Calculations on TiLi₂Ag₂S₄ (I4̄2m, tetragonal) (ε_[001] = -2%, uniaxial) with HSE06 yield a strong optical absorption onset E_onset at 10 μm⁻¹ of 3.340 eV, a reflectivity at 589 nm of 17.36 %, a n(589 nm) of 2.429, an Im(ñ) at 589 nm of 0.000, a n(193 nm) of 1.525 and an Im(ñ) at 193 nm of 0.985. With PBEsol+SOC, we obtain for Sn₂Mn₂Yb (I4/mmm, tetragonal) (same cell size and shape as YbMn₂Ge₂) (remark: 4f moments left out) an electronic density of states near the Fermi level (within about 0.2 eV) of 0.608 states/eV per atom, a largest single-site spin moment (m_max) of 1.977 μB and a largest absolute orbital contribution to an atom's magnetic moment of 0.018 μB. With PBEsol, we obtain for IrPd₃Ge₄ (C2/m, monoclinic) an elastic Debye temperature θD of 270.4 K. Calculations on GaAg₈ (I4/mmm, tetragonal) with r2SCAN yield an E_f of 0.01 eV per atom. With r2SCAN, we obtain for WSr₃S₆ (C2/m, monoclinic) a V/N of 25.7 Å³/atom. Calculations on Mo₃Se₄Te₂ (P3m1, trigonal) (under an applied pressure of 2 GPa) with GW (G₀W₀@r²SCAN) yield a theoretical bandgap of 1.08 eV. Calculations on Ti₂ZrHfO₈ (P422, tetragonal) with HSE06 yield a theoretical minimum direct band gap of 4.741 eV. Calculations on Ta₂NiCl₁₂ (P1̄, triclinic) with r²SCAN+rVV10 yield a magnetic moment per atom of 0.13 Bohr magnetons per atom. With r2SCAN, we obtain for Co3PtCu4 (P2/m) (-1.6% biaxial strain in the (001) plane) a theoretical bandgap of 0.00 eV. With PET-OMat-S (machine-learned potential), we obtain for Zn₂CuCdSe₄ (I4̄2m, tetragonal) a lowest zone-center optical phonon frequency (negative if imaginary) of 57.63 1/cm. Calculations on MnBaCO₃F₂ (P6₃/m, hexagonal) (non-spin-polarized) with r2SCAN yield a V/N of 12.3 Å³/atom. In experiments on MnBaCO3F2 (P63/m), the volume is 12.95 Å³/atom (diffraction). With r2SCAN, we obtain for Ta2VW3 (P4/mmm) an E_f of -0.06 eV per atom. Calculations on Pt₂Hf₂S₃Se₅ (Pm, monoclinic) with rev-vdW-DF2 yield a V/N of 22.1 Å³/atom. With LDA, we obtain for Ta₂Ca₃NaO₉ (P3̄m1, trigonal) an electronic density of states near the Fermi level (within about 0.4 eV) of 0.504 states/eV per atom. Calculations on RuIrNi2Cu8 (I4/mmm) with r2SCAN yield a K0 of 199 GPa. Calculations on cubic ScN ((110) biaxial strain, ε = +0.75%) with PET-OMAD-S (machine-learned potential) yield an energy relative to the unstrained structure of 1.725 meV per atom and an average in-plane normal stress (+ tensile, − compressive) of 3.353 GPa.